According to HSE06, HfSe₂S (space group P2₁/m, monoclinic) has a computed minimum vertical gap between the valence and conduction bands of 1.38 eV and a bandgap calculated with spin–orbit coupling (SOC) of 1.10 eV.
As measured, Fe2N (ζ, Pbcn) has a saturation moment per atom of 0.033 μB (0 K). At the PBE level, diiron nitride (space group Pnnm, orthorhombic) shows a magnetic moment of 0.00 μB/atom.
According to r²SCAN, Gd₂O₂(SO₄) (space group C2/c, monoclinic) has a cell volume per atom of 12.2 Å³ per atom.
Experiment gives FeCr2S4 (Fd-3m) an ordered moment of 4.2 μB (for Fe, at 4.2 K, by neutron diffraction, on a powder). Experiment gives FeCr2S4 (spinel, Fd-3m) a saturation moment per atom of 0.214 μB. At the PBE level, iron thiochromite (space group R-3m, rhombohedral) shows a maximum local magnetic moment of 2.86 μB, a saturation magnetic polarisation Js of 0.19 T, an unsigned degree of spin polarisation at EF of 100 % and an energy advantage of parallel spin alignment over the best alternative arrangement of -122 meV per magnetic atom.
At the r²SCAN+U level, Tl₂CoPdF₆ (space group P4/mmm, tetragonal) shows a maximum local magnetic moment of 2.58 μB, a saturation magnetic polarisation Js of 0.00 T and an energy advantage of parallel spin alignment over the best alternative arrangement of -181 meV per magnetic atom.
At the PBE+U level, MnCrAsO6 (space group P-421m) shows a magnetic moment of 0.67 μB/atom.
According to r²SCAN, Cs3Mo5S10Cl3 (space group P21) has a cell volume per atom of 28.2 Å³ per atom.
At the r²SCAN+U level, Ni3Fe3O8 (space group Cm) shows a maximum local magnetic moment of 3.99 μB and a saturation magnetic polarisation Js of 1.58 T.
According to r²SCAN, ScRe₄Al₈ (space group I4/mmm, tetragonal) has an E_form of -0.38 eV atom⁻¹.
At the r²SCAN+rVV10 level, CsCuSe (space group Cmce, orthorhombic) shows a magnetic moment of 0.00 μB/atom.
According to DD-r²SCANH with spin-orbit coupling, Li₂AlRhS₄ (space group P2/c, monoclinic) has a bandgap difference (lowest direct − fundamental, DD-r2SCANH) of 0.17 eV.
In experiments on BN (F-43m), the band gap is 6.4 eV (zincblende, 300 K, indirect). According to PBE, boron nitride (space group F-43m, cubic) has a computed electronic band gap of 4.46 eV.
Experiment gives CdCr2Se4 (spinel, Fd-3m) a band gap of 1.32 eV. At the PBEsol+DMFT at 600 K, paramagnetic level, spinel cadmium selenochromite (double counting: following, kelvin: 600) shows a PM-phase electronic gap within DMFT of 1.1 eV, a maximum persistent local moment μ_loc (one Cartesian component, paramagnetic DMFT) of 3.3 μB and a maximum root-mean-square z component of the instantaneous local moment in DMFT of 3.44 μB.
According to r²SCAN, Li3CuRh4O8 (space group R-3m) has a magnetic moment of 0.00 μB/atom.
According to r²SCAN+rVV10, LiBeP (space group P4/nmm, tetragonal) has an E_form of -0.66 eV atom⁻¹.
At the PBE level, DyNi₄B₄ (space group P4₂/n, tetragonal) shows a cell volume per atom of 10.6 Å³ per atom.